Simulation summary

A neutral S vacancy in lautite (CuAsS) in Pnma (24-atom cell) was studied in revTPSS, where its electronic density of states near the Fermi level (within about 0.4 eV) equals 0.102 states/eV per atom.
the MgLiP (10-10) surface in P-62m, hexagonal (d_slab = 11.3 Å) was studied in PET-OMat-S+D3(BJ) (machine-learned potential), where its γ_surf equals 1.35 J/m2.
Within PBE, Pb3SiGe4 in P-43m, cubic is found to have an electronic density of states near the Fermi level (within about 0.4 eV) of 0.180 states/eV per atom, a polycrystalline shear modulus in the Voigt-Reuss-Hill approximation of 22.77 GPa, a modulus of elasticity (Hill average) of 57.86 GPa, a maximum zone-centre vibrational frequency of the computational cell of 308.0 cm⁻¹ and a formation energy referenced to the F-43m phases of SiGe and PbGe of 47.68 meV atom⁻¹.
Within HSEsol, a sheet of WMoSe4 in C2/m (1 layer) is found to have a computed direct gap E_g,dir of 1.955 eV. As measured, bulk WMoSe4 (alloy, P63/mmc) has a smallest direct gap of 1.6 eV (80 K, reflectance).
The (110) surface of bcc Fe in Im-3m (7.9 Å film) was studied in PBEsol, where its work function Φ equals 4.97 eV. In experiments on the (110) surface of Fe (Im-3m), the work function is 5.05 eV (bcc, single crystal, (110) face).
Within LDA, MgCdZn2O4 in P3m1 is found to have a computed direct gap E_g,dir of 0.441 eV.
Au2Hg6S3O in Pmm2, orthorhombic was studied in PBE+D3(BJ), where its mass density equals 10.43 g/cm3, its average distance from each atom to its closest neighbor equals 2.398 Å, its a equals 6.732 Å, its unit cell dimension b equals 7.844 Å, its lattice parameter c equals 5.153 Å and its avg. distance from O to its 2 NNs equals 2.133 Å.
Within LAK, a (10-10) film of AlAs (about 14 Å thick, with N for the outermost As) is found to have a computed band gap E_g of 1.71 eV.
Ga3AlN2P2 in Cm, monoclinic was studied in LDA (remark: doubtful: the gap is so narrow that the bands may be inverted), where its m_e* equals 0.12 m_e.
Within r2SCAN+D3(BJ), a neutral vacant W site in WTaS3Se in P3m1, trigonal (relative to the pure elements, supercell of 24 atoms) is found to have an E_f of 5.39 eV.
the HfTiAg (100) surface in I4mm, tetragonal (d_slab = 6.1 Å) was studied in PBEsol, where its computed band gap E_g equals 0.00 eV.
Ti3C2F in P-4m2, tetragonal was studied in LDA, where its electronic density of states near the Fermi level (within about 0.4 eV) equals 0.760 states/eV per atom.
Ba2FeTaO6 in P4/mmm was studied in PET-OMat-S (machine-learned potential), where its elastic constant C44 equals 96.52 GPa and its Hill-averaged Poisson ratio equals 0.235.
Within HSE06@PBE, a free-standing 2D crystal of Al8Te2Se3S3 in Cm, monoclinic (2-layer stack) (remark: doubtful) is found to have an ionization potential (IP) of 5.57 eV.
PdPtPb8 in C222, orthorhombic was studied in SevenNet-0 (machine-learned potential), where its formation energy per atom equals -0.14 eV/atom.
The (11-20) surface of GaAlNP in P3m1 (5.3 Å film) was studied in PBEsol+D3 (remark: doubtful: it includes the strain energy of another functional's geometry), where its γ_surf equals 0.98 J/m2.
A neutral Cu interstitial in ordered Ga0.5Al0.5N in Cm, monoclinic (supercell of 36 atoms) was studied in PBE, where its largest displacement magnitude among host-lattice atoms equals 0.170 Å.
Within PBEsol, the pyrite-type HAlO2 (001) surface (d_slab = 9.5 Å) is found to have a film thickness t from the outermost nuclear positions of 8.567 Å and a minimum interatomic distance of 1.009 Å.
Within r2SCAN, Si6Sn5Ge in P31m, trigonal is found to have a bulk modulus B of 66 GPa.
Within r2SCAN, Cs2Au2I5Cl in I4mm, tetragonal is found to have a m_e* of 0.16 m_e.
Within r2SCAN, Si3GeSn2 in P3m1, trigonal is found to have a computed band gap E_g of 0.00 eV.
Within LDA, the (0001) face of low quartz (SiO2) (d_slab = 7.3 Å) is found to have a computed band gap E_g of 3.82 eV. As measured, bulk SiO2 (quartz, P3121) has a band gap of 9.0 eV (approximate).
SO6I2 in C2/c was studied in PET-OMat-S+D3(BJ) (machine-learned potential), where its V/N equals 16.6 Å³ per atom.
Within HSE06, the (001) surface of LuN in Fm-3m (14.1 Å film) is found to have an EA of 2.72 eV.